Compound  Space group  Case  measured  Method  Remark  V/N [A^3/atom]
orthorhombic WVC  Pna21  -  -  PET-OMat-S (machine-learned potential)  -  12
rhombohedral InGaPAs  R3m  (0001)-plane biaxial strain: +2.4%  -  PET-MAD-S 1.6 (machine-learned potential)  -  25
hexagonal GaBC  P-6m2  -  -  r2SCAN meta-GGA  doubtful  11
theta-Al2O3  C2/m  -  volume = 9.37 Å³/atom (diffraction)  GGA-PBEsol  -  9
rhombohedral YMn3Co  R-3m  -  -  GGA-PBE  -  16
alpha-PbO2-type SiO2  -  P = 8 GPa  SiO2 (P3221) at ambient pressure: volume = 12.58 Å³/atom (298 K, diffraction)  BKS (force field)  -  7
orthorhombic AgGaS2  Amm2  -  AgGaS2 (I-42d): volume = 21.30 Å³/atom (diffraction)  PET-OMAD-S (machine-learned potential)  -  21
SiGe3C4  P-43m  +2% uniaxial strain along [001]  -  GFN1-xTB (tight binding)  -  12
wurtzite BN  -  (11-20)-plane biaxial strain: +1.6%  unstrained BN (F-43m): volume = 5.91 Å³/atom (diffraction)  GGA-PBEsol  -  6
tetragonal Na4MnN2S  P4/mmm  -  -  r2SCAN meta-GGA  -  15
hexagonal SiC  P-6m2  -  SiC (R3m): volume = 10.36 Å³/atom (diffraction)  DFT-LDA  -  9
Cs2PtAuH6  Fm-3m  -  -  PW91  -  17
rhombohedral Sn4PbGe5  R3m  -  -  rSCAN  -  30
rock-salt LaN  Fm-3m  -  volume = 18.50 Å³/atom (diffraction)  GGA-PBE  -  19
MgSnO3  R3c  -3% uniaxial strain along [0001]  -  rigid-ion Morse (force field)  -  11
tetragonal TiWRh2  P4/mmm  -  -  GGA-PBEsol  -  14
MgCd4S5  R3m  -  -  GGA-PBE  -  26
hexagonal Zr3Pt  P63/mmc  -  -  DFT-LDA  -  19
tetragonal CrNi3Tl2Se4  P-4m2  -  -  GGA-PBE  -  22
NiCu2Zn  P4/mmm  at 6 GPa  NiCu2Zn (P4/mmm) at ambient pressure: volume = 12.01 Å³/atom (diffraction)  MS2  -  11
rhombohedral YSc4N5  R-3m  (0001)-plane biaxial strain: -3%  -  GGA-PBEsol  -  11
brannerite-type ZnV2O6  -  -  ZnV2O6 (C2): volume = 11.07 Å³/atom (diffraction)  GGA-PBEsol  -  11
rock-salt PbSe  Fm-3m  (111)-plane biaxial strain: -0.5%  unstrained PbSe (Fm-3m): volume = 28.71 Å³/atom (diffraction)  LAK  -  31
tetragonal Ca2BiTaO6  P4/mmm  -  -  GGA-PBEsol  -  15